Computed values

r2SCAN run on Fe6Co4MnNi (space group C2/m) finished: heat of formation = -0.13 eV/atom
LDA run on Cs2SnCl4IBr (space group I4mm, no. 107) finished: heat of formation = -1.78 eV/atom
r2SCAN run on SnSi4C5 (space group P3m1, no. 156) finished: heat of formation = -0.02 eV/atom
MS1 run on RaAl2Br6 (space group R3, no. 146) (remark: doubtful) finished: directional harmonic mean hole mass ⟨1/m_h*⟩⁻¹ = 2.178 m0
PBEsol run on CrVCoSi (space group F-43m) (remark: without LO-TO splitting) finished: highest phonon wavenumber at q = 0 (without LO–TO splitting) = 362 cm^-1
PBEsol run on KScSTe (space group R3m, no. 160) finished: V/N = 26.4 Å³ per atom
TPSS run on rocksalt indium monoselenide, +0.75% biaxial strain in the (001) plane (remark: doubtful: the k-mesh, or the interpolation on it, may be too coarse) finished: ΔE vs. the undeformed cell = 0.768 meV per atom, mean in-plane normal stress in the tension-positive convention = 0.588 GPa
HSE06 run on Cd4Zn2SeS3Te2 (space group C2, no. 5), -1.5% biaxial strain in the (001) plane (remark: without LO-TO splitting) finished: highest phonon wavenumber at q = 0 (without LO–TO splitting) = 288 cm^-1
PET-OMAD-S (machine-learned potential) run on Ti5Al2 (space group C2/m, no. 12), at 6 GPa finished: lowest zone-centre optic mode frequency (negative when imaginary) = 171.5 cm^-1
HSEsol+SOC run on ZnLaPt (space group P4/nmm) finished: calculated E_gap = 0.00 eV
HSE06 run on orthorhombic lanthanum tantalate, -3% biaxial strain in the (100) plane finished: a = 4.000 Å, b-axis lattice constant = 14.35 Å, unit-cell parameter c = 5.467 Å, crystal density = 8.122 g/cm3, nearest-neighbor distance averaged over all atoms = 2.001 Å, shortest bond length from La to its first coordination sphere = 2.341 Å; vs experiment: LaTaO4 (Cmc21): a = 3.935, b = 14.757, c = 5.633 Å (diffraction, on the paper's own axes)
HSE06 run on SrFeN (space group P4/nmm, no. 129) finished: calculated E_gap = 0.00 eV